Computed values

1. Al4Ni2NbTa (Cm): DFT-PBEsol formation energy from the elements -0.24 eV per atom
2. Hf8In3GaC4 (Imm2): PET-OMat-S (machine-learned potential) formation energy from the elements -0.75 eV per atom
3. ZnCuNiY (R3m): hybrid DFT (HSE06) (remark: doubtful: it includes the strain energy of another functional's geometry) formation energy from the elements -0.31 eV per atom
4. Sn2GaPd9 (P4/mmm): AM05 formation energy from the elements -0.51 eV per atom
5. ScSb (P63/mmc): DFT (r2SCAN) formation energy from the elements -1.14 eV per atom [observed: ScSb (Fm-3m): formation enthalpy -224 kJ/mol, or -1.161 eV/atom (298 K, direct synthesis calorimetry)]
6. HgAg2GeO2Te2 (C2): hybrid DFT (HSE06) formation energy from the elements -0.46 eV per atom
7. ZnP2 (Pna21): hybrid DFT (HSE06) formation energy from the elements -0.32 eV per atom [observed: ZnP2 (phase not stated): formation enthalpy -101.7 kJ/mol (298 K, relative to white phosphorus)]
8. ordered Hf0.75Zr0.25Se3 (Cm): MS1 (remark: doubtful: it includes the strain energy of another functional's geometry) formation energy from the elements -1.06 eV per atom
9. In2Cu2S3Te (C2): hybrid DFT (HSE06) formation energy from the elements -0.56 eV per atom
10. CoHf2N2 (I4/mmm): PET-OMat-S (machine-learned potential) formation energy from the elements -1.45 eV per atom
11. ZnRuSrP (P4/nmm): r2SCAN+D3(BJ)-ATM formation energy from the elements -0.67 eV per atom
12. In4CuPd (I422): DFT-PBEsol formation energy from the elements -0.23 eV per atom
13. TiZr3Lu4O14 (R-3m): DFT-PBEsol formation energy from the elements -3.45 eV per atom
14. SnCd2Ag4GeS8 (Pm): hybrid DFT (HSE06) formation energy from the elements -0.44 eV per atom
15. Cu4PbCa3As4F4 (I4mm): r2SCAN+SOC (remark: doubtful: it includes the strain energy of another functional's geometry) formation energy from the elements -1.67 eV per atom
16. SnW2S4Se2 (Cm): r2SCAN+D3(BJ) formation energy from the elements -0.52 eV per atom